First-principles data

formula; space group; expt.; method; ΔEf [eV/atom]
lorándite TlAsS2; -; -; SCAN; -0.33
alpha-WB; I41/amd; formation enthalpy = -63 kJ/mol (α, tetragonal Bg α-MoB-type, 298 K); AM05; -0.45
LaTe3; Cmcm; -; revPBE+D3; -1.11
ZnS2; Pa-3; -; revTPSS; -0.38
B1 CsH; -; formation enthalpy = -12 kcal/mol, or -0.26 eV/atom (298 K); MACE-MPA-0 (a learned potential that was trained on PBE), at its own relaxed structure and not DFT's; -0.14
Al20V2La; Fd-3m; -; optB86b-vdW; -0.22
L12 Rh3Ta; -; -; PBE0; -0.85
A15 Mo3Ga; Pm-3n; formation enthalpy = -66.4 kJ/mol (powder, high-temperature direct synthesis calorimetry); revPBE; -0.15